r2SCAN+D3(BJ) gives Mg_In in InSiTe3 (space group P-31m) (25% Mg-doped) a theoretical largest gap near EF of 0.714 eV and a theoretical energy of the lowest unoccupied state relative to the highest occupied state of 0.000 eV.
BEEF-vdW gives Rb2MnSe2 (space group Ibam) (remark: not the ground state) a theoretical largest gap near EF of 1.288 eV and a theoretical energy of the lowest unoccupied state relative to the highest occupied state of 1.288 eV.
HSE06 hybrid DFT gives vanadium substituting for Pt (site 3 of 3) in a sheet of Pt2S3Se (site fraction 1/12) a theoretical largest gap near EF of 1.467 eV, a theoretical energy of the lowest unoccupied state relative to the highest occupied state of 1.467 eV, a total spin moment ms of the cell of 1 μ_B and a largest local spin magnetic moment μ_spin of 1.093 μ_B.
RS-DDH gives V_Se^{0} (next to 2 Cd and 2 Zn) in Cd3ZnSSe3 (space group Amm2) (cell size N_atoms = 32) a theoretical largest gap near EF of 1.856 eV and a theoretical energy of the lowest unoccupied state relative to the highest occupied state of 1.856 eV.
GW (G₀W₀@r2SCAN) predicts that Al_C in Cs2MgFeC6N6 (space group Fm-3m) (site fraction 1/12) has a theoretical largest gap near EF of 2.592 eV and a theoretical energy of the lowest unoccupied state relative to the highest occupied state of 1.871 eV.
HSE06 hybrid DFT predicts that chalcopyrite AgAlS2 (space group I-42d) has a theoretical largest gap near EF of 3.140 eV and a theoretical energy of the lowest unoccupied state relative to the highest occupied state of 3.140 eV. Experimentally, it has a band gap of 3.13 eV (single crystal, room-temperature gap).
HSE06 hybrid DFT predicts that In3Ga5Sb8 (space group P-4m2) has a theoretical largest gap near EF of 0.397 eV and a theoretical energy of the lowest unoccupied state relative to the highest occupied state of 0.397 eV.
HSE06 hybrid DFT gives Mg_Sn (site 1 of 2) in SnS2 (space group R-3m) (site fraction 1/12) (remark: doubtful: the run may have ended in a false, metastable or unconverged electronic or spin state) a theoretical largest gap near EF of 1.969 eV and a theoretical energy of the lowest unoccupied state relative to the highest occupied state of 0.000 eV. When undoped SnS2 (P-3m1) is measured, the band gap is 2.2 eV (298 K, direct).
GW (G₀W₀@r2SCAN) gives InAl4P3Sb2 (space group R3m) a theoretical largest gap near EF of 1.161 eV and a theoretical energy of the lowest unoccupied state relative to the highest occupied state of 1.161 eV.
DD-r2SCANH predicts that TlInBr3 (space group R3) has a theoretical largest gap near EF of 3.028 eV and a theoretical energy of the lowest unoccupied state relative to the highest occupied state of 3.028 eV.
TM gives Li_Sc in orthorhombic perovskite ScAlO3 (site fraction 1/8) (remark: doubtful: the moment doesn't fit the electron count, so bands are partly filled on this k-mesh) a theoretical largest gap near EF of 4.343 eV and a theoretical energy of the lowest unoccupied state relative to the highest occupied state of 0.000 eV.
r2SCAN meta-GGA predicts that V_In^{0} (site 5 of 7) in In7P3As3Sb (space group Imm2) (cell size N_atoms = 28) has a theoretical largest gap near EF of 0.353 eV and a theoretical energy of the lowest unoccupied state relative to the highest occupied state of 0.000 eV.